DFT results

ScTiN in Pnma; DFT-PBEsol; ΔH$_{f}$ -1.4 eV atom⁻¹
Pb$_{3}$O$_{4}$(100) slab in Pbam, #55, 10.2 Å thick film; DFT-HSE06; average distance from each atom to its closest neighbor 2.197 angstrom; vertical distance between the film's topmost and bottommost nuclei 9.140 angstrom; minimum interatomic distance 2.116 angstrom
Hg$_{2}$SeTe(110) slab in I$\bar{4}$2d, #122, 6.7 Å thick film; WC; ionization energy 5.1 eV
HfTiMoCo(110) slab in F$\bar{4}$3m, #216, 4.4 Å thick film; DFT-PBEsol; work function Φ 4.2 eV
Hg$_{3}$ZnTe$_{4}$(11$\bar{2}$0) slab in R3m, #160, 11.3 Å thick film; PBEsol+D3; ionization energy 4.9 eV
FeB in Cmcm, #63; AM05; average DOS within approximately ±0.4 eV of the Fermi level 0.777 states/eV per atom; spin polarisation near the Fermi level -48.28 %; maximum site-projected spin moment 1.523 Bohr magnetons; vs experiment: FeB (Pnma): ordered moment 1.1 μB (for Fe, 4 K, magnetisation)
InGaSe$_{2}$ in Pmm2, #25, lead replacing gallium (site 2 of 2), site fraction 1/8; r²SCAN+D3(BJ); computed energy separation between the highest filled and lowest empty states 0.000 eV; computed widest gap in the density of states around E$_{F}$ 0.272 eV
orthorhombic Zn4CuCoMn2 in Pmmm, no. 47; DFT-PBEsol; lattice parameter a 2.650 angstrom; lattice constant b 3.525 angstrom; lattice constant c 5.295 angstrom; mass per unit volume 8.290 g cm⁻³; average distance from each atom to its closest neighbor 2.559 angstrom; Co–neighbour distance averaged over the 12 closest atoms 2.580 angstrom
LaAu$_{2}$AgAl$_{2}$ in P$\bar{3}$m1, #164, neutral gold antisite on the aluminum site, 24-atom simulation cell; DFT-HSE06; average DOS within approximately ±0.4 eV of the Fermi level 0.392 states/eV per atom
ZnCd7SeTe7 in Pmm2; DFT-PBEsol; ΔH$_{f}$ -0.4 eV atom⁻¹
HgZn$_{3}$Se$_{3}$Te in Pm, #6; WC (remark: doubtful: it includes the strain energy of another functional's geometry); ΔH$_{f}$ -0.4 eV atom⁻¹
Mg$_{3}$CdZn$_{4}$S$_{8}$ in P3m1, #156, neutral cadmium antisite on the zinc site (site 4 of 4), 64-atom simulation cell; SG4; computed widest gap in the density of states around E$_{F}$ 1.694 eV; computed energy separation between the highest filled and lowest empty states 1.694 eV
Na2MnP2O7 in P-1, Cd substituting for Na (5-fold site), 1 in 8; PBEsol+DMFT; maximum long-time d-shell magnetic moment in the paramagnetic phase 4.880 Bohr magnetons; maximum short-time (τ = 0) d-shell moment 4.892 Bohr magnetons
PbAtI in Cm, #8; DFT (LDA); bulk modulus B$_{0}$ 17 GPa
EuTaO4 in C2/c, Cl substituting for O (3-fold site), 1 in 16; DFT-r2SCAN; ΔE$_{sub}$ 1.6 eV
Bi2O2Se in I4/mmm, Ru substituting for Bi, 6.25% Ru; GAM; computed energy separation between the highest filled and lowest empty states 0.077 eV
W2ReS5Se in Cm; r²SCAN+D3(BJ); volume per atom 18 Å³ per atom
Y$_{6}$Ge$_{2}$SbSe$_{3}$ in P$\bar{1}$, #2; r²SCAN+D3(BJ); average DOS within approximately ±0.4 eV of the Fermi level 0.198 states/eV per atom
MgSc$_{3}$O in Pm$\bar{3}$m, #221, neutral magnesium antisite on the scandium site, 40-atom simulation cell; DFT-HSE06; average DOS within approximately ±0.4 eV of the Fermi level 0.460 states/eV per atom
Cr$_{3}$GaHfSe$_{8}$ in R3m, #160, neutral missing selenium atom (next to 2 Cr and 1 Hf), 26-atom simulation cell; TPSSh (remark: doubtful: the moment doesn't fit the electron count, so bands are partly filled on this k-mesh); computed energy separation between the highest filled and lowest empty states 0.000 eV; total spin magnetic moment of the cell 19.49 Bohr magnetons; maximum site-projected spin moment 3.571 Bohr magnetons
ilmenite-type CaSnO$_{3}$, bismuth replacing calcium, site fraction 1/8; DFT-PBEsol; computed widest gap in the density of states around E$_{F}$ 2.566 eV; computed energy separation between the highest filled and lowest empty states 0.000 eV; vs experiment: undoped CaSnO3 (R-3): band gap 4.4 eV (powder, optical absorption)
In$_{2}$Ga$_{2}$PAs$_{3}$ in Pm, #6; DD-r²SCANH; computed widest gap in the density of states around E$_{F}$ 0.929 eV; computed energy separation between the highest filled and lowest empty states 0.929 eV
LaCuO$_{3}$(001) slab in P2$_{1}$/c, #14, 12.5 Å thick film; HISS; CBM depth below vacuum 3.1 eV
Ca2AlTaO6 in P21/c, S substituting for O (site 1 of 3), 1 in 24; DFT-PBEsol; ΔE$_{sub}$ 4.7 eV